* orthorhombic Pb3HfTi2O9 (#65), under an applied pressure of 8 GPa: DFT (r2SCAN) lattice parameter a 5.579 Å, length of lattice vector b 16.73 Å, c-axis lattice parameter 3.968 Å, crystallographic density D_x 9.327 g/cm^3, mean distance to the closest neighbouring atom 2.081 Å, minimum first-shell coordination distance d_min of Ti 1.900 Å
* CdAs (Pbca), -0.8% biaxial strain in the (001) plane: DFT-PBEsol lattice parameter a 5.913 Å, length of lattice vector b 7.757 Å, c-axis lattice parameter 8.082 Å, crystallographic density D_x 6.714 g/cm^3, mean distance to the closest neighbouring atom 2.539 Å, minimum first-shell coordination distance d_min of Cd 2.624 Å; vs experiment: CdAs (Pbca): a = 5.993, b = 7.819, c = 8.011 Å (powder, X-ray diffraction, on the paper's own axes); unstrained CdAs (orthorhombic, Pbca): density 6.63 g/cm³
* tetragonal BaAl2SnO6 (#123): DFT-PBEsol lattice parameter a 3.799 Å, c-axis lattice parameter 7.388 Å, crystallographic density D_x 6.323 g/cm^3, mean distance to the closest neighbouring atom 2.009 Å
* orthorhombic RbMn2F6 (#74): PBE+U lattice parameter a 7.499 Å, length of lattice vector b 7.848 Å, c-axis lattice parameter 10.44 Å
* trigonal Pd2AgSn2 (#156): DFT-PBEsol lattice parameter a 4.431 Å, c-axis lattice parameter 5.605 Å, crystallographic density D_x 9.725 g/cm^3, mean distance to the closest neighbouring atom 2.692 Å
* trigonal InGaPSb (#156), under biaxial strain of -0.8% in the (0001) plane: DFT-PBE lattice parameter a 4.239 Å, c-axis lattice parameter 7.197 Å, crystallographic density D_x 5.000 g/cm^3, mean distance to the closest neighbouring atom 2.585 Å, minimum first-shell coordination distance d_min of P 2.534 Å, largest P–ligand distance in the first coordination shell 2.573 Å
* trigonal ordered Ge0.25Si0.75 (#156), -0.8% uniaxial strain parallel to [0001]: DFT-PBE lattice parameter a 3.907 Å, c-axis lattice parameter 6.395 Å, crystallographic density D_x 3.081 g/cm^3, mean distance to the closest neighbouring atom 2.382 Å, minimum first-shell coordination distance d_min of Si 2.370 Å, largest Si–ligand distance in the first coordination shell 2.429 Å
* rhombohedral CaMg3O8 (#148): DFT (LDA) lattice parameter a 6.914 Å, c-axis lattice parameter 8.533 Å, crystallographic density D_x 3.398 g/cm^3, mean distance to the closest neighbouring atom 1.683 Å
* monoclinic Y2GeSiO7 (#8), under biaxial strain of -1% in the (010) plane: DFT-PBE lattice parameter a 6.914 Å, length of lattice vector b 9.252 Å, c-axis lattice parameter 4.844 Å, crystallographic density D_x 4.283 g/cm^3, mean distance to the closest neighbouring atom 1.792 Å, minimum first-shell coordination distance d_min of Ge 1.751 Å
* tetragonal NaBa4Bi3O (#140), +2% uniaxial strain parallel to [001]: DFT-PBEsol lattice parameter a 8.656 Å, c-axis lattice parameter 17.29 Å, crystallographic density D_x 6.231 g/cm^3, mean distance to the closest neighbouring atom 2.888 Å, minimum first-shell coordination distance d_min of Ba 2.553 Å, largest Ba–ligand distance in the first coordination shell 2.553 Å
* rhombohedral IrCoSi4 (#166), under an applied pressure of 1.5 GPa: DFT (r2SCAN) lattice parameter a 3.844 Å, c-axis lattice parameter 19.32 Å, crystallographic density D_x 7.326 g/cm^3, mean distance to the closest neighbouring atom 2.305 Å, average Ir-site bond length (8 nearest neighbors) 2.442 Å
* hexagonal TiC (#194): DFT-PBEsol lattice parameter a 3.583 Å, c-axis lattice parameter 4.249 Å, crystallographic density D_x 4.210 g/cm^3, mean distance to the closest neighbouring atom 2.068 Å; vs experiment: a = 3.06 Å (hexagonal martensite, deformation-induced martensite); TiC (fcc, Fm-3m): density 4.93 g/cm³